* PdPt3GeSi3 (Pm), on the lattice of PdNi3GeSi3: DFT-PBE theoretical E$_{gap}$ 0.0 eV
* cubic NaAgO (F-43m), biaxial ε$_{∥}$ = +2%, (001) plane: DFT-PBE lowest zone-center optical phonon frequency (negative if imaginary) 59.84 cm^-1
* hexagonal Ta$_{2}$NbP$_{3}$ (P-62c): DFT-r2SCAN formation enthalpy -0.5 eV atom⁻¹
* orthorhombic Na$_{2}$YTe$_{2}$F (Cmmm): GW (G0W0@PBE) theoretical E$_{gap}$ 1.9 eV
* Cd3Hg3Be5ZnS12 (P31m): DFT-PBE V/N 21 Å^3/atom
* trigonal WMoSeTe$_{3}$ (P3m1), biaxial ε$_{∥}$ = -0.5%, (0001) plane: DFT (LDA) theoretical E$_{gap}$ 0.6 eV
* PbHfO2S (P4/mmm), at 6 GPa: optB86b-vdW (remark: doubtful) hole conductivity effective mass (directional harmonic mean) 0.282 m0
* In4Te2SeS (P3m1): HSE06@PBE theoretical lowest direct band-gap energy E$_{dir}$ 0.278 eV
* hexagonal LaIr$_{5}$ (P6/mmm): DFT-PBEsol density ρ 17.39 g/cc, average nearest-neighbour interatomic distance 2.710 Å, lattice constant a 5.317 Å, unit cell dimension c 4.292 Å, mean radius of the first coordination shell around the iridium site 2.645 Å [lab value: a = 5.399, c = 4.203 Å (diffraction)]
* α-lithia, +2% biaxial strain in (111), no Poisson relaxation: PET-MAD-S 1.6 (machine-learned potential) E$_{strain}$ 4.412 meV per atom, mean in-plane stress σ$_{∥}$ (positive = tensile) 4.263 GPa
* WTi2SnS8 (C2/m): TPSS (remark: doubtful: it includes the strain energy of another functional's geometry) formation enthalpy -0.8 eV atom⁻¹
* tetragonal C$_{3}$Si (P-4m2), biaxial ε$_{∥}$ = -1%, (001) plane: DFT-PBEsol E$_{strain}$ 3.381 meV per atom, mean in-plane stress σ$_{∥}$ (positive = tensile) -6.481 GPa
* TaSe2, sheet, +2% uniaxial strain in its plane, at right angles to a shortest lattice vector, other dimensions held: DFT-PBEsol lowest zone-center optical phonon frequency (negative if imaginary) 132.8 cm^-1
* SnO2 (P3221): DFT-r2SCAN formation enthalpy -1.4 eV atom⁻¹ [lab value: SnO2 (tetragonal, P42/mnm): formation enthalpy = -577.63 kJ/mol (298 K)]
* WAl (P4/mmm): WC DOS near E$_{F}$ (about ±0.2 eV) 0.568 states/eV per atom, Fermi-surface average of v$_{F}$ 7.423 10⁵ m/s
* PbZnSSe (P3m1), on the lattice of PbCdSSe: HSE06@PBE (remark: doubtful: the gap is so narrow that the bands may be crossed or inverted) theoretical E$_{gap}$ 0.1 eV
* CaSrZr2O6 (P4/mmm): revTPSS (remark: doubtful: it includes the strain energy of another functional's geometry) formation enthalpy -3.2 eV atom⁻¹
* rhombohedral calcium nitride bromide (R-3m), biaxial ε$_{∥}$ = +2.25%, (0001) plane: DFT-PBEsol V/N 20 Å^3/atom
* Mn6RuPtC2 (P4/mmm): DFT-PBEsol (remark: doubtful) DOS near E$_{F}$ (about ±0.2 eV) 0.692 states/eV per atom, spin polarisation of the electronic states near the Fermi level 5.24 %, maximum site-projected spin moment 3.005 μB
* cubic BST50 (Fm-3m), biaxial ε$_{∥}$ = +1.5%, (110) plane: DFT-PBE V/N 13 Å^3/atom
* orthorhombic TiPtSiGe (Pmn2$_{1}$), +2% axial strain in the [100] direction: DFT-r2SCAN theoretical E$_{gap}$ 0.0 eV
* NbW3S4Se4 (P3m1): GFN1-xTB (tight binding) elastic stiffness c33 88.77 GPa, elastic stiffness c44 7.99 GPa
* trigonal zinc tin nitride (P3m1): rev-vdW-DF2 density ρ 6.362 g/cc, average nearest-neighbour interatomic distance 2.054 Å, lattice constant a 3.406 Å, unit cell dimension c 5.512 Å, mean distance d$_{avg}$ of the 4 nearest atoms from the Zn site 2.058 Å
* trigonal Hf$_{2}$ZrSe$_{6}$ (P-31m): PBE+D3(BJ) theoretical lowest direct band-gap energy E$_{dir}$ 1.140 eV
* cubic ZrO2 (Fm-3m), at 4 GPa: PET-OMAD-S (machine-learned potential) lowest zone-center optical phonon frequency (negative if imaginary) 258.1 cm^-1
* RuCuAl2 (Cmmm), on the lattice of CoCuAl2: DFT (LDA) average nearest-neighbour interatomic distance 2.418 Å, mean distance d$_{avg}$ of the 10 nearest atoms from the Ru site 2.440 Å
* trigonal HfZrMoN$_{3}$ (P3m1), biaxial ε$_{∥}$ = -1.2%, (0001) plane: DFT (LDA) strain perpendicular to the (0001) plane 0.863 %
* orthorhombic TiVCo$_{2}$Si$_{2}$ (Pmc2$_{1}$): DFT-PBE formation enthalpy -0.7 eV atom⁻¹
* Si5C3 (P-43m): non-SCC DFTB (tight binding) V/N 15 Å^3/atom
* LiRhGa2 (Fm-3m): DFT-r2SCAN DOS near E$_{F}$ (about ±0.2 eV) 0.349 states/eV per atom, Fermi-surface average of v$_{F}$ 8.977 10⁵ m/s
* trigonal HfSi$_{7}$C$_{8}$ (P3m1): DFT-PBE (remark: doubtful) one-third of the trace of the high-frequency dielectric tensor 8.817, long-wavelength refractive index n$_{∞}$ averaged over polarisation directions 2.969
* tetragonal MnFeNi$_{6}$ (P4/mmm): MEAM (force field) lowest zone-center optical phonon frequency (negative if imaginary) 151.6 cm^-1